Computed values

At the DFT-PBEsol level, 2H-zinc sulfide (+1% equibiaxial strain in (0001)) (remark: without LO-TO splitting) shows a top zone-centre optical mode of 335 cm⁻¹. When unstrained ZnS (F-43m) is measured, the highest zone-centre phonon is 277 cm⁻¹ (Raman scattering at room temperature). According to AM05, Ir3Si (iridium silicide) (space group Pm-3m) has a lowest zone-centre optic mode frequency (negative when imaginary) of 74.04 cm⁻¹. At the DFT-PBEsol level, In2Ni (space group I4/mcm) shows a lowest zone-centre optic mode frequency (negative when imaginary) of 88.52 cm⁻¹, an ab-plane electron-phonon resistivity at 300 K of 8.836 micro-ohm cm, a phonon-induced electrical resistivity in the c direction at 300 K of 14.48 micro-ohm cm, an electron-phonon coupling strength λ of 0.398 and an electron MFP at 300 K of 11.45 nm. At the DFT-PBEsol level, CaPb2Bi2 intermetallic (space group P-3m1) shows an atomic volume of 34.7 A^3/atom. According to DFT-PBEsol, ordered Sn0.75Si0.25O2 (space group Immm) has an atomic volume of 11.1 A^3/atom. At the HSE06@PBE level, rock-salt barium selenide (space group Fm-3m) (ε_[110] = -0.5%, uniaxial) shows a computed minimum vertical band gap of 2.929 eV. In the lab, unstrained BaSe (NaCl structure, Fm-3m) shows a smallest direct gap of 3.66 eV (2 K, at X). According to DFT-PBEsol, InBNSb (space group R3m) has a bulk elastic modulus of 96 GPa. According to DFT-r2SCAN, B1 titanium carbide (+0.8% equibiaxial strain in (110)) has a density of states N(E) averaged over approximately E_F ± 0.2 eV of 0.131 states/eV per atom, a free-carrier plasma energy averaged over all directions of 3.815 eV, a mean ρ_0 × λ over crystal directions of 23.24 10⁻¹⁶ Ω m², an E(ε) − E(0) of 2.261 meV atom⁻¹ and an average in-plane stress (tensile positive) of 4.440 GPa. At the DFT-r2SCAN level, Cu3Au-type HfIr3 shows a density of states N(E) averaged over approximately E_F ± 0.2 eV of 0.640 states/eV per atom, a mean Fermi velocity ⟨v_F⟩ of 5.159 10⁵ m/s, a free-carrier plasma energy averaged over all directions of 5.997 eV and a mean ρ_0 × λ over crystal directions of 8.559 10⁻¹⁶ Ω m². At the PET-OMAD-S (machine-learned potential) level, Nb4CN3 (space group P4/mmm) shows a G_VRH of 150.2 GPa, an E_VRH of 387.1 GPa, a C11 of 497.3 GPa, a C12 of 286.0 GPa, a C13 of 140.7 GPa and a C33 of 616.8 GPa. At the DFT (LDA) level, zinc-blende copper(I) chloride (space group F-43m) shows an atomic volume of 17.6 A^3/atom. Measurements on it find a volume of 19.90 Å³/atom (diffraction). According to DFT-PBEsol, famatinite-type In0.25Ga0.75P (space group I-42m) (with the lattice vectors of InAl3P4) has a hole conductivity effective mass (directional harmonic mean) of 0.194 m_e. At the DFT-r2SCAN level, magnesium cyanamide (MgCN2) (space group R-3m) shows a computed minimum vertical band gap of 5.226 eV. According to DFT-PBEsol, half-Heusler ScPdSb (space group F-43m) has a unit cell dimension a of 6.294 Å, a crystallographic density D_x of 7.276 g/cm³, a mean nearest-neighbor separation of 2.725 Å, a shortest Sc–neighbor distance in the first coordination shell of 2.725 Å and a distance from scandium to the furthest atom in its first coordination sphere of 2.725 Å. At the DFT-r2SCAN level, CrB-type CaSi (space group Cmcm) shows a density of states N(E) averaged over approximately E_F ± 0.2 eV of 0.369 states/eV per atom, a free-carrier plasma energy averaged over all directions of 2.707 eV and a mean ρ_0 × λ over crystal directions of 31.27 10⁻¹⁶ Ω m². According to CHGNet 0.3.0 (machine-learned potential), sodium hexafluorophosphate (NaPF6) (space group Fm-3m) (+4.5% equibiaxial strain in (001)) has an atomic volume of 16.5 A^3/atom. Measurements on unstrained NaPF6 (Fm-3m) find a volume of 13.79 Å³/atom (diffraction).